DFT results

trigonal GST by HSE06 hybrid DFT -> calculated direct gap E$_{g}$,dir 0.479 eV [measured: optical gap 0.5 eV (hexagonal)]
trigonal HgMnSSe (space group P3m1) by MACE-MPA-0 (machine-learned potential) (remark: not the ground state) -> formation enthalpy -0.31 eV per atom
trigonal CuAl$_{2}$SiO$_{6}$ (space group P$\bar{3}$m1) by PBE+D3(BJ) -> total magnetic moment per atom 0.10 Bohr magnetons per atom
tetragonal GeO$_{2}$ (germanium dioxide) (space group P4$_{2}$/nmc) by PBE+D3 -> calculated direct gap E$_{g}$,dir 2.247 eV [measured: GeO2 (rutile, P42/mnm): band gap 4.68 eV]
hexagonal Ga$_{2}$ScN$_{3}$ (space group P6$_{3}$mc), on the lattice of Ga2AlN3 by DFT (PBE) (remark: without LO-TO splitting) -> ω$_{max}$(Γ) 786 cm-1
rhombohedral NaInS$_{2}$ (space group R$\bar{3}$m), +2.4% biaxial strain in the (0001) plane, other dimensions held by DFT-LDA -> calculated energy band gap 1.69 eV [measured: unstrained NaInS2 (R-3m): band gap 2.3 eV]
trigonal K$_{2}$BaMgP$_{2}$O$_{8}$ (space group P$\bar{3}$m1), -0.5% biaxial strain in the (0001) plane by r2SCAN meta-GGA -> length of lattice vector a 5.398 Å, c 7.234 Å, ρ$_{calc}$ 3.909 g/cc, mean distance to the closest neighbouring atom 1.827 Å, shortest center-to-vertex distance in the Mg coordination polyhedron 2.101 Å, first-shell Mg bond distance (max.) 2.101 Å
cubic Laves phase ZrZn$_{2}$ by PET-OMat-S (machine-learned potential) -> cell volume per atom 17.0 Å³/atom [measured: volume 16.86 Å³/atom (diffraction)]
orthorhombic SnC (tin carbide) (space group Pnnm) by DFT (PBEsol) -> density of states N(E) averaged over approximately E$_{F}$ ± 0.2 eV 0.102 states/eV per atom
InB2N3 (space group R32) by rVV10 -> density of states N(E) averaged over approximately E$_{F}$ ± 0.4 eV 0.293 states/eV per atom
Ge7Si5 (space group P3m1) by SevenNet-l3i5 (machine-learned potential) -> formation enthalpy 0.03 eV per atom
rhombohedral Ga$_{5}$AlN$_{6}$ (space group R3), -1% uniaxial strain along [0001] by r2SCAN meta-GGA -> cell volume per atom 11.2 Å³/atom
tetragonal ZnSe (zinc selenide) (space group P4/nmm), -3% biaxial strain in the (001) plane by PET-MAD-S 1.6+D3(BJ) (machine-learned potential) -> E$_{strain}$ 9.329 meV atom⁻¹, avg. in-plane stress (+ = tension) -2.391 GPa
tetragonal SnTiO$_{4}$ (space group I4$_{1}$/amd) by BLYP -> cell volume per atom 13.1 Å³/atom
HfZrO4 (space group P-4m2), +0.8% uniaxial strain along [110] by WC -> conduction-band effective mass 0.86 m_e
Ni3Fe (space group C2/m) by DFT (PBEsol) -> cell volume per atom 10.6 Å³/atom [measured: Ni3Fe (Pm-3m): volume 11.14 Å³/atom (diffraction)]
monoclinic RuNiSi$_{2}$ (space group P2$_{1}$), +2% uniaxial strain along [010] by HSE06 hybrid DFT (remark: doubtful: the gap is so narrow that the bands may be crossed or inverted) -> calculated direct gap E$_{g}$,dir 0.504 eV
BiSbS$_{3}$, two-dimensional (2D) nanosheet, +6% biaxial strain in its plane by HSE06@PBE -> calculated energy band gap 0.89 eV
tetragonal CdZnTe$_{2}$ (space group P$\bar{4}$m2) by PBE0@PBE -> calculated direct gap E$_{g}$,dir 2.399 eV
monoclinic FeCoGeSi (space group P2$_{1}$), +1.5% biaxial strain in the (001) plane by DFT (PBE) (remark: doubtful) -> density of states N(E) averaged over approximately E$_{F}$ ± 0.2 eV 0.350 states/eV per atom, electron spin polarization in an energy window around E$_{F}$ -47.29 %
trigonal Pb$_{3}$CGe$_{2}$ (space group P3m1) by DFT (PBE) (remark: without LO-TO splitting) -> ω$_{max}$(Γ) 426 cm-1
trigonal Ga$_{2}$AlP$_{2}$As (space group P3m1) by DFT (PBE) (remark: without LO-TO splitting) -> ω$_{max}$(Γ) 411 cm-1
SnSiO4 (space group I-4) by GW (G0W0 from PBE) -> calculated direct gap E$_{g}$,dir 6.233 eV
tetragonal Pb$_{4}$S$_{2}$SeTe (space group I$\bar{4}$m2) by r2SCAN meta-GGA -> m$_{h}$* (harmonic average over directions) 0.124 m_e